Computed values

* Ga2BN2P [Imm2], -1% uniaxial strain along [001]: DFT (PBEsol) (remark: without LO-TO splitting) top optical phonon 822 cm⁻¹
* GaAl3P2Sb2 [Cm]: PET-OMat-S (machine-learned potential) (remark: without LO-TO splitting) top optical phonon 412 cm⁻¹
* Y2Ag3AuIn2 [P-4m2]: DFT (PBEsol) volume 20.3 Å³ per atom
* 2H-molybdenum(IV) telluride: rVV10 volume 26.6 Å³ per atom [expt.: volume = 24.96 Å³/atom (diffraction)]
* V5Mo2 [I4/mmm]: DFT (PBEsol) volume 13.6 Å³ per atom
* AgLu2AsSe2 [I-4m2]: HSE06 hybrid DFT calculated band gap 2.17 eV
* Ag2ZnGa [Fmmm]: DFT (PBEsol) density of states within about 0.4 eV of the Fermi level 0.278 states/eV per atom, highest zone-centre vibration of the computed cell 182.2 cm⁻¹
* Sr2Rh3Mg [R-3m]: r2SCAN meta-GGA highest zone-centre vibration of the computed cell 291.5 cm⁻¹